With DFT-PBEsol, we obtain for monoclinic calcium fluorotitanate in C2/m a calculated direct gap E$_{g}$,dir of 4.889 eV.
Calculations on the (001) facet of orthorhombic BaTeS$_{3}$ in Pnma (11.0 Å thick) with HISS yield a calculated direct gap E$_{g}$,dir of 3.317 eV.
Calculations on orthorhombic Cs$_{2}$Te$_{3}$ in Immm with HSEsol yield a calculated direct gap E$_{g}$,dir of 1.228 eV.
With PBE0@PBE, we obtain for rock salt lead monotelluride in Fm$\bar{3}$m a calculated direct gap E$_{g}$,dir of 1.701 eV. In the lab, PbTe (Fm-3m) shows a smallest direct gap of 0.32 eV (rocksalt, 300 K).
Calculations on monoclinic In$_{2}$Ga$_{2}$BAs$_{5}$ in Cm with hybrid DFT (HSE06) yield a calculated direct gap E$_{g}$,dir of 0.819 eV.
With hybrid DFT (HSE06), we obtain for the (100) facet of tetragonal In$_{4}$GaNAs$_{4}$ in I$\bar{4}$ (18.2 Å thick) a calculated direct gap E$_{g}$,dir of 1.059 eV.
Calculations on the (100) facet of orthorhombic ordered In$_{0.4}$Ga$_{0.6}$P$_{0.2}$As$_{0.8}$ in Imm2 (8.2 Å thick) with DFT (LDA) yield a calculated direct gap E$_{g}$,dir of 1.056 eV.
With TASK, we obtain for the (110) facet of tetragonal NaAuC$_{2}$ in P4/mmm (10.5 Å thick) a calculated direct gap E$_{g}$,dir of 2.446 eV.
Calculations on a (010) film of ScAsTe (about 8 Å thick (on the ordered crystal's own axes), with P for the outermost As) with hybrid DFT (HSE06) yield a calculated direct gap E$_{g}$,dir of 0.458 eV.
With DFT-PBEsol, we obtain for the (010) facet of orthorhombic ordered Sc$_{0.75}$Al$_{0.25}$N in Pmmn (11.1 Å thick) a calculated direct gap E$_{g}$,dir of 0.345 eV.
Calculations on a sheet of rhombohedral Bi$_{2}$S$_{2}$Te in R$\bar{3}$m (N = 3 layers) with HISS+SOC yield a calculated direct gap E$_{g}$,dir of 0.652 eV.
Calculations on tetragonal Na$_{2}$AgCl$_{3}$ in I4/mmm with DFT-PBEsol yield a calculated direct gap E$_{g}$,dir of 3.424 eV.
Calculations on the (010) surface of Rb4Au2O in C2/m (10.8 Å film) with hybrid DFT (HSE06) yield a calculated direct gap E$_{g}$,dir of 1.653 eV.
Calculations on trigonal magnesium diiodide in P3m1 with PBEsol+D3(BJ) yield a calculated direct gap E$_{g}$,dir of 3.740 eV.
Calculations on orthorhombic NaIn$_{2}$I$_{3}$ in Immm with GW (G0W0 from PBEsol) yield a calculated direct gap E$_{g}$,dir of 2.808 eV.
With HSEsol, we obtain for the (001) surface of CsHg2GaTe4 in I222 (9.4 Å film) a calculated direct gap E$_{g}$,dir of 2.399 eV.
Calculations on the (100) facet of tetragonal K$_{4}$AgCl$_{5}$ in I4 (19.1 Å thick) with hybrid DFT (HSE06) yield a calculated direct gap E$_{g}$,dir of 4.771 eV.
With r²SCAN+rVV10, we obtain for the (11-20) surface of Cd3S2Te in P3m1 (10.7 Å film) a calculated direct gap E$_{g}$,dir of 1.541 eV.
With hybrid DFT (HSE06), we obtain for the (11$\bar{2}$0) facet of hexagonal SrAs in P$\bar{6}$m2 (14.4 Å thick) a calculated direct gap E$_{g}$,dir of 0.368 eV.
With r²SCAN+D3(BJ)-ATM, we obtain for the (110) surface of Ca2V2O7 in C2/m (11.2 Å film) a calculated direct gap E$_{g}$,dir of 3.736 eV. In experiments on bulk Ca2V2O7 (P-1), the band gap is 2.67 eV (powder, UV-visible absorption edge).
With HISS+SOC, we obtain for the (11-20) surface of Ca2LaBiO6 in R-3 (12.0 Å film) a calculated direct gap E$_{g}$,dir of 3.984 eV.
With HSE06+D3(BJ), we obtain for monoclinic ordered Hf$_{0.8}$Zr$_{0.2}$S$_{0.8}$Se$_{1.2}$ in Cm a calculated direct gap E$_{g}$,dir of 1.388 eV and a harmonic average of the effective mass of holes over crystal directions of 0.291 m_e.
With HISS+SOC, we obtain for the (11$\bar{2}$0) facet of rhombohedral ordered AlAs$_{0.6}$Sb$_{0.4}$ in R3m (8.3 Å thick) a calculated direct gap E$_{g}$,dir of 2.020 eV.
Calculations on monoclinic ordered Sn$_{0.5}$Ge$_{0.5}$ in P2$_{1}$ with hybrid DFT (HSE06) yield a calculated direct gap E$_{g}$,dir of 0.534 eV.